{"formula": "HfTiBr₈ (hafnium titanium bromide)", "sg": "P2", "xc": "PBE+D3(BJ)", "calculated direct band gap [eV]": 1.821}
{"formula": "D022 VPd₃", "experiment": "volume = 14.34 Å³/atom (diffraction)", "xc": "MACE-MPA-0 (machine-learned potential)", "remark": "not the ground state", "volume [Å3/atom]": 14.8}
{"formula": "SrPbTi₂O₆ (strontium lead titanium oxide)", "sg": "Amm2", "case": "-1% (001) biaxial strain", "xc": "SevenNet-l3i5+D3(BJ) (machine-learned potential)", "volume [Å3/atom]": 12.3}
{"formula": "Hf₃ZrO₈ (hafnium zirconium oxide)", "sg": "P4̄m2", "xc": "PBE0@PBE", "calculated energy band gap [eV]": 7.10}
{"formula": "Rb₂PtS₂ (rubidium platinum sulfide)", "sg": "Immm", "case": "-3.6% axial strain in the [100] direction", "xc": "DFT (PBE)", "hole conductivity effective mass (directional harmonic mean) [m_e]": 1.418, "total energy per atom referenced to zero strain [meV/atom]": 12.02, "uniaxial normal stress (compression negative) [GPa]": -3.864}
{"formula": "GaAlAs₂ (gallium aluminum arsenide)", "sg": "Cm", "case": "+0.8% (100) biaxial strain", "xc": "HSE06@PBE", "calculated direct band gap [eV]": 1.566}
{"formula": "zincblende ZnS", "sg": "F4̄3m", "experiment": "volume = 20.51 Å³/atom (diffraction)", "xc": "AM05", "volume [Å3/atom]": 19.3}
{"formula": "HgSnSe₃ (mercury tin selenide)", "sg": "P3m1", "xc": "r2SCAN+D3(BJ)", "density of states within about 0.2 eV of the Fermi energy [states/eV per atom]": 0.454}